HgMn(SeCN)4 (I-4): calculated and measured properties

Volume. Calculations give 22.63 Å³/atom with DFT-r2SCAN. Experiment gives 21.46 Å³/atom (295 K, diffraction).

Lattice constant c. Calculations give 4.86 Å with DFT-PBEsol. Experiment gives 4.58 Å (295 K, diffraction).

Lattice constant a. Calculations give 11.33 Å with DFT-PBEsol. Measurements give 11.454 Å (295 K, diffraction).